Within HISS, the (010) surface of KTaO₃ (potassium tantalum oxide) (C2/c) (film thickness 10.6 Å) is found to have a theoretical VBM–CBM gap of 5.54 eV. When KTaO3 (Pm-3m) is measured, the band gap is 3.6 eV (n-type).
An isolated sheet of TaSnPtS₆ (Cm) (1-layer-thick film) was studied in HSEsol, where its theoretical VBM–CBM gap equals 0.00 eV.
the chalcopyrite CdSiSb₂ (110) surface (film thickness 4.5 Å) was studied in WC, where its theoretical VBM–CBM gap equals 0.66 eV.
The (010) surface of Ca2ScSbO6 (P21/c) (5.6 Å film) was studied in HISS+SOC, where its theoretical VBM–CBM gap equals 4.86 eV.
Within r²SCAN, MnFe₁₁Pt₄Pd₂Ni₂ (I4mm) is found to have a theoretical VBM–CBM gap of 0.00 eV.
Within HSE06, the ordered Hg₀.₅Zn₀.₅S (112̄0) surface (R3m) (film thickness 7.9 Å) is found to have a theoretical VBM–CBM gap of 2.37 eV.
The (110) surface of ZnO (I4/m) (17.4 Å film) was studied in WC, where its theoretical VBM–CBM gap equals 1.33 eV. Experiment gives bulk ZnO (hexagonal) a band gap of 3.2 eV (300 K, direct).
YNi3Al2 (Cmmm) was studied in LDA, where its theoretical VBM–CBM gap equals 0.00 eV.
The (010) surface of MgTe (magnesium telluride) (Pmmn) (film thickness 14.0 Å) was studied in HSE06, where its theoretical VBM–CBM gap equals 3.22 eV. Experimentally, bulk MgTe (F-43m) has a band gap of 3.67 eV (2 K).
Within HSE06, the CoCu₄Al₅ (010) surface (C2/m) (film thickness 4.0 Å) is found to have a theoretical VBM–CBM gap of 0.00 eV.
Within HISS, ordered HfTe₁.₇₅S₀.₂₅ (P3m1) (remark: doubtful) is found to have a theoretical VBM–CBM gap of 0.31 eV.
Within vdW-DF, the (010) surface of Ta5W (Cmmm) (13.8 Å film) is found to have a theoretical VBM–CBM gap of 0.00 eV.
the YRhAl₄Ge₂ (112̄0) surface (R3̄m) (film thickness 4.1 Å) was studied in HSE06, where its theoretical VBM–CBM gap equals 0.00 eV.
Within r2SCAN+rVV10, FePt₃Ni₄ (Immm) is found to have a theoretical VBM–CBM gap of 0.00 eV.
the ordered Zr₀.₅Ti₀.₅B₂ (112̄0) surface (P6/mmm) (film thickness 4.6 Å) was studied in r²SCAN, where its theoretical VBM–CBM gap equals 0.00 eV.
The (112̄0) surface of CuInS₂ (copper indium sulfide) (R3m) (film thickness 5.8 Å) was studied in N12-SX, where its theoretical VBM–CBM gap equals 1.14 eV. In experiments on bulk CuInS2 (chalcopyrite, I-42d), the band gap is 1.43 eV.
Sc₂ZrO (Cmmm) was studied in HSE06, where its theoretical VBM–CBM gap equals 0.00 eV.
Au₂InAlTe₄ (I4̄2m) was studied in Hartree-Fock, where its theoretical VBM–CBM gap equals 5.81 eV.
Within HSE06, ScGaAl8N10 (Cm) is found to have a theoretical VBM–CBM gap of 4.48 eV.
Within SOGGA11-X, MgZnPb₆S₈ (P1̄) is found to have a theoretical VBM–CBM gap of 2.67 eV.
Within HSE06+D3(BJ), a sheet of Bi3Te4 (R-3m) (1 layer) is found to have a theoretical VBM–CBM gap of 0.00 eV.
A (0001) film of Ta5Mo2 (about 13 Å thick ({111} on the underlying cubic axes), with W for the outermost Ta) was studied in HSE06, where its theoretical VBM–CBM gap equals 0.00 eV.
Within r²SCAN, the HfPt₂O₆ (112̄0) surface (P3̄1m) (film thickness 10.4 Å) is found to have a theoretical VBM–CBM gap of 0.47 eV.
Within r2SCAN+D3(BJ), an isolated sheet of Zn₂In₂S₅ (R3m) (2L) is found to have a theoretical VBM–CBM gap of 0.00 eV. In experiments on bulk Zn2In2S5 (IIIa, R3m), the band gap is 2.65 eV (77 K, direct, E perpendicular to c, reflection).